Formula; Space group; System; Functional; Remark; Highest optical phonon frequency at Γ [cm⁻¹]; experimental value
Ge5Si; Imm2; -; SevenNet-0 (machine-learned potential); without LO-TO splitting; 306; -
Ca₂BiNbO₆; P4/mmm; -; MACE-MPA-0 (machine-learned potential); without LO-TO splitting; 687; -
ScGa₃N₄; Pm3̄m; -; PBEsol; without LO-TO splitting; 568; -
HgZn₃S₂Se₂; P3m1; -; PBEsol; without LO-TO splitting; 329; -
HZO; P4̄m2; -; LDA; without LO-TO splitting; 672; -
Sc3AlSi; Pm-3m; -; LDA; without LO-TO splitting; 491; -
RuMoCN; P6̄m2; -; MACE-MPA-0 (machine-learned potential); without LO-TO splitting; 519; -
NbSiAs; P4/nmm; -; PET-OMAD-S (machine-learned potential); without LO-TO splitting; 409; -
InGaPSb; Pmm2; -; PBE; without LO-TO splitting; 298; -
RhNi₂AgAl₄; P4/mmm; -; PET-OMat-S (machine-learned potential); without LO-TO splitting; 328; -
wurtzite boron phosphide; -; external pressure of 2.5 GPa; GFN1-xTB (tight binding); without LO-TO splitting; 802; BP (zinc blende, F-43m) at ambient pressure: highest zone-centre phonon 794 cm⁻¹ (300 K, Raman scattering)
1T-GeSe2; P-3m1; on the lattice of SnSe2; rev-vdW-DF2; without LO-TO splitting; 243; -
tetragonal Bi₂Pd; -; +2.4% biaxial strain parallel to (001), zero out-of-plane strain; LDA; without LO-TO splitting; 102; -
NiAs-type iron selenide; -; -; PET-OMat-S (machine-learned potential); without LO-TO splitting; 175; -
Ba₃LaTaAl₃O₁₂; Amm2; -; MACE-MPA-0 (machine-learned potential); without LO-TO splitting; 735; -
ZnSiTe₃; -; free-standing 2D crystal; PBEsol; without LO-TO splitting; 346; -
t-tellurium; -; uniaxial strain ∥ [112̄0]: +1.6%; PBEsol+D3; without LO-TO splitting; 131; unstrained Te (crystalline tellurium, P3121): highest zone-centre phonon 142 cm⁻¹ (Raman scattering)
rock-salt sodium chloride; -; -; r2SCAN; "doubtful; without LO-TO splitting"; 192; NaCl (Fm-3m): highest zone-centre phonon 164 cm⁻¹ (film, far-infrared transmission)
CdMnS₂; P3m1; at the lattice parameters of CdMnSe₂; SevenNet-0 (machine-learned potential); without LO-TO splitting; 231; -
NaBiS2; R-3m; -; PBE; without LO-TO splitting; 247; -
wurtzite aluminum arsenide; -; +3% biaxial strain parallel to (0001), zero out-of-plane strain; PBE; without LO-TO splitting; 331; unstrained AlAs (zinc blende, F-43m): highest zone-centre phonon 363 cm⁻¹ (Raman)
WMoS₄; P6̄m2; uniaxial strain ∥ [0001]: +0.5%; rev-vdW-DF2; without LO-TO splitting; 459; -
CdZnSe₂; P3m1; +1% biaxial strain parallel to (0001), zero out-of-plane strain; PBEsol; without LO-TO splitting; 205; -
CdSn₃O₄; P4mm; -; rev-vdW-DF2; without LO-TO splitting; 511; -
NiSi2; Fm-3m; +2.4% uniaxial strain along [001]; PBE; without LO-TO splitting; 324; -
InGa₃Se₄; P3m1; biaxially strained by -1% in the (0001) plane; PBE+D3(BJ); without LO-TO splitting; 301; -
In₃PAs₂; Pmm2; biaxially strained by +2% in the (001) plane; PBEsol; without LO-TO splitting; 308; -
beta-silicon nitride; P6₃/m; biaxially strained by -1.6% in the (0001) plane; PBEsol; without LO-TO splitting; 1065; unstrained Si3N4 (P63/m): highest zone-centre phonon 1047 cm⁻¹ (Raman)
In2GaNAs2; P3m1; -; PET-OMAD-S (machine-learned potential); without LO-TO splitting; 505; -
hafnium germanate; P4̄2₁m; -; PBEsol; without LO-TO splitting; 812; -
Mg₂CdZn₂O₅; Imm2; -; r2SCAN; without LO-TO splitting; 609; -
AlCu; P6̄m2; +2.4% biaxial strain parallel to (0001), zero out-of-plane strain; EAM (force field); "doubtful: it relaxed to a cell whose proportions differ from the given one's by over 8%; without LO-TO splitting"; 269; -